DFT results

zinc-blende SiGe in F-43m, interstitial H, an ordered alloy, net spin 1 μB at charge 0 and 0 μB at charge -1 | HSE (remark: one charge is never the lowest (negative U)) | configuration coordinate displacement ΔQ for the 0/-1 transition 1.75 amu^½ Å | max. atomic displacement, 0/-1 0.16 Å
Pd3Pb2As in Cmc21, axes c < b < a | r²SCAN | a-axis lattice constant 11.987 Å | b-axis lattice constant 6.899 Å | cell parameter along the c axis 5.846 Å; vs experiment: a = 11.857, b = 6.861, c = 5.808 Å (diffraction, on the paper's own axes)
gas-phase dissociative ionization e⁻ + AlMe3(NH3) → AlMe2(NH3)⁺ + CH3 + 2 e⁻ | B2GP-PLYP-D3(BJ)//ωB97X-D3(BJ) (remark: not checked against measurements) | minimum energy thermochemically required for the reaction at 0 K 8.45 eV
4-atom Ir nanocluster on the CH3-capped Si(111) surface, one CH3 per top Si atom, lowest form found, unreacted with the surface | HSE06+D3(BJ)//r2SCAN+rVV10 (remark: the same calculation in r2SCAN+rVV10 missed its lab check) | cohesive energy per atom of the adsorbed cluster, including its bonding to the surface, vs. free atoms (positive = bound) 3.20 eV
AlOF in amorphous form, ligand transfer F* + AlCl(CH3)2 → CH3* + AlFCl(CH3), which hands CH3 to a top Al atom (originally bonded to 4 F and 2 O), 1.39 nm² cell | transition-state theory on RPBE//r2SCAN+rVV10 (remark: r2SCAN+rVV10 missed its lab check on barriers; a higher saddle may lie on the way; a lower path may exist; one site of one small amorphous model; other bonds change too; the barrier may be largely the molecule's release from another site; the products lie above the transition state; the starting site has a lower form) | log10 of the rate constant (s⁻¹) from the adsorbed state at 150 °C -24.8 | log10 of the rate constant (s⁻¹) from the adsorbed state at 250 °C -17.8 | log10 of the rate constant (s⁻¹) from the adsorbed state at 350 °C -13.1
gas-phase electron-impact dissociative ionization e + CHF=CF → F⁺ + CHFC + 2e, parent molecule: 1,2-difluorovinyl radical | CCSD(T)//ωB97X-D3(BJ) (remark: not checked against measurements) | minimum energy thermochemically required for the reaction at 0 K 21.59 eV
bare monoclinic HfO2(-111), ligand transfer O* + PCl3 → O-PCl2* + Cl*, which hands Cl to a top Hf atom (originally bonded to 6 O), 1.31 nm² cell | transition-state theory on rev-vdW-DF2//r2SCAN+rVV10 (remark: not checked against measurements; the ligand ends on another atom) | log10 of the rate constant (s⁻¹) from the adsorbed state at 150 °C 12.0
wurtzite ZnO with Be on 4.17% of the cation sites, stress-free, one quasi-random Zn46Be2O48 cell, single domain | GGA-PBEsol (remark: not checked against measurements) | C11 207 GPa | C12 123 GPa | C13 110 GPa | C33 223 GPa | C44 38 GPa